TaNiB₂ [No. 62], conduction-band electrons | HSE06 with spin–orbit coupling | Seebeck coefficient S at room temperature and doping concentration 1e+18 cm⁻³: 4 μV/K | Seebeck coefficient S at room temperature and doping concentration 1e+19 cm⁻³: 4 μV/K | Seebeck coefficient S at room temperature and doping concentration 1e+20 cm⁻³: 4 μV/K
C12H16CaK2N12O16 [C2/m], H vacancy, site 8j at 0.18 0.31 0.17 | r²SCAN+rVV10 with HSE06 band edges | no. of unpaired e⁻ (charge +1): 0.00 | no. of unpaired e⁻ (charge 0): 1 | no. of unpaired e⁻ (charge -1): 0.00
monoclinic gallium oxide, Ge_Ga-Vac_O pair | r2SCAN (remark: Ge_Ga–v_O(+3) is lower with its parts further apart) | (3+/1+) CTL above the VBM: 1.18 eV
LiFe6Ge4 [R-3m] | r²SCAN with spin–orbit coupling | magnetocrystalline anisotropy K: 0.17 MJ/m³ | MAE: 0.025 meV per magnetic atom
R-3m NaInS2(10-14) on R-3m TlBiS2(01-12) | r²SCAN+rVV10 with HSE06 band edges (remark: this method missed its lab check) | conduction band step from TlBiS₂ to NaInS₂: 1.15 eV
Ca₂Pd₄P₃ [No. 119] | r2SCAN | ħω of the lowest plasmon: 14.06 eV | bandwidth of hyperbolic dispersion: 0.00 eV
CoPt [No. 141] | r²SCAN with spin–orbit coupling | Co orbital magnetic moment (spin quantization axis along c): 0.057 Bohr magnetons | Pt orbital magnetic moment (spin quantization axis along c): 0.088 Bohr magnetons | orbital moment μL of Co with magnetisation parallel to [110]: 0.084 Bohr magnetons | orbital moment μL of Pt with magnetisation parallel to [110]: 0.097 Bohr magnetons
Ti₂Ga [No. 194] | r²SCANh | formation energy: -0.49 eV per atom; vs observed: formation enthalpy = -117 kJ/mol (by high-temperature direct synthesis calorimetry)
Na₂GaMoF₈ [No. 65] | r²SCAN with spin–orbit coupling | magnetocrystalline anisotropy K: 0.73 MJ/m³ | MAE: 0.72 meV per magnetic atom | anisotropy field Ba: 8.3 T | magnetic hardness parameter: 4.33 | upper limit of the energy product: 10 kJ/m³
chalcopyrite silver indium sulfide [No. 122] | GW (G₀W₀@r²SCAN) | calculated direct band gap: 1.71 eV | calculated energy gap including spin-orbit interaction: 1.70 eV | calculated lowest direct bandgap including spin-orbit interaction: 1.70 eV; vs observed: band gap = 1.9 eV (chalcopyrite), band gap = 1.9 eV (chalcopyrite, direct, at unspecified low temperature, electroreflectance)
double perovskite Ba₂ScSbO₆, Ba_Sc center, in the growth that favours it most | r²SCAN with HSE06 band edges (remark: further charges may be stable) | charge-state 0 formation energy (EF at the VB maximum): 3.31 eV | charge-state -1 formation energy (EF at the VB maximum): 4.20 eV
Hf5Co2Ir [I4/mcm] | r2SCAN | Vzz(Ir): -2.07 ×10²¹ V/m² | η of the EFG at Ir: 0.00